formula; measured; method; atomic volume [A^3/atom]
copper (Cu); volume 11.81 Å³/atom (diffraction); GGA-PBE; 12.0